Computed values

compound; symmetry; system; functional; remark; result; experimental value
trigonal ordered W0.5Mo0.5Se1.5Te0.5; P3m1; -; HSE06; -; computed band gap 1.09 eV; -
CsLuS2O8; C2/m; -; PBE+D3(BJ); -; mean electron effective mass 0.73 electron masses; -
monoclinic TiSn2Pb3O9; Pm; +0.8% biaxial strain in the (001) plane; PBEsol; -; mean electron effective mass 0.46 electron masses; -
hexagonal InNi2; -; at 8 GPa; PBEsol; -; density of states within about 0.2 eV of the Fermi level 0.639 states/eV per atom; -
trigonal ordered In0.5Ga0.5Sb; P3m1; -; LDA; -; formation energy -0.08 eV per atom; -
Na2SiO3; Cmc21; +2.4% biaxial strain in the (010) plane; PBEsol+D3; -; mean electron effective mass 0.46 electron masses; -
orthorhombic MoNbO5; Amm2; +2% biaxial strain in the (010) plane, other dimensions held; PBEsol; -; "density of states within about 0.2 eV of the Fermi level 0.278 states/eV per atom; spin polarisation near the Fermi level 17.45 %; mean in-plane stress, positive in tension 8.798 GPa"; -
cubic ordered Ta0.5Nb0.5; Pm-3m; -; PBE; -; "density of states within about 0.2 eV of the Fermi level 1.470 states/eV per atom; mean Fermi velocity 5.470 10⁵ m/s; shear modulus (Hill average) 50.44 GPa; Young's modulus (Hill average) 138.6 GPa; elastic constant C11 256.3 GPa; elastic constant C12 146.0 GPa"; -
Y2Sc2AlInAs6; P2/m; -; PBEsol; -; density of states within about 0.4 eV of the Fermi level 0.245 states/eV per atom; -
orthorhombic Sc2YN3; Cmcm; -1.5% uniaxial strain along [010]; PBE; -; "longest distance from N to its first shell of neighbours 2.368 Å; mean transverse strain 0.612 %"; -
orthorhombic Pb2SbNbO6; Amm2; +2.4% biaxial strain in the (001) plane, other dimensions held; PBEsol; -; "hole mass (harmonic mean over directions) 0.452 m_e; energy relative to the unstrained cell 9.728 meV/atom; mean in-plane stress, positive in tension 4.235 GPa"; -
honeycomb IrNa2O3; -; +2.4% uniaxial strain along [010]; HSEsol; -; largest spin moment on one atom 0.461 μB; unstrained IrNa2O3 (C2/m): ordered moment 0.22 μB (single crystal, for Ir, single-crystal neutron diffraction)
trigonal ordered Cd0.5Hg0.5Se; P3m1; -; PBEsol; -; lowest optical phonon at the zone centre (negative if imaginary) 25.73 cm⁻¹; -
rhombohedral Al2Sc2YN5; R3m; R3m order with 10% unlike pairs; PBEsol; -; computed band gap 0.00 eV; -
orthorhombic SnHfPb2O6; Pmm2; -; PBEsol; -; volume 13.9 Å³ per atom; -
CsLiCdF4; P4/mmm; on the lattice of CsLiCoF4; r2SCAN; -; mean electron effective mass 0.57 electron masses; -
trigonal Bi2Au3PS6; P-3m1; -; r2SCAN; -; computed band gap 0.00 eV; -
tetragonal VGaAg2Te4; I-4; -; PET-OMat-S (machine-learned potential); without LO-TO splitting; highest zone-center phonon frequency 242 cm⁻¹; -
monoclinic Ir3RuSi8; C2/m; on the lattice of RuCo3Si8; PBE; -; "mean distance to the nearest neighbour 2.341 Å; mean distance from the Ir site to its 8 nearest neighbours 2.363 Å"; -
ScLiCl4; -; freestanding sheet; PBE; -; electron affinity 4.76 eV; -
tetragonal Ga2Co6Mn3Si; I4/mmm; +0.5% biaxial strain in the (001) plane; PBEsol; -; "lattice constant a 3.976 Å; lattice constant c 16.79 Å; density 8.585 g/cm³; mean distance to the nearest neighbour 2.415 Å; shortest distance from Ga to its first shell of neighbours 2.440 Å; longest distance from Ga to its first shell of neighbours 2.459 Å"; -
tetragonal AlBi2Pd3I2; I-4m2; at 3 GPa; rev-vdW-DF2; -; density of states within about 0.2 eV of the Fermi level 0.342 states/eV per atom; -
orthorhombic Ca3AsSb; Pmm2; +2% biaxial strain in the (001) plane, other dimensions held; vdW-DF-cx; doubtful; hole mass (harmonic mean over directions) 0.705 m_e; -
cubic antiperovskite Ba3NBi; -; -; PET-OMat-S (machine-learned potential); -; volume 35.2 Å³ per atom; -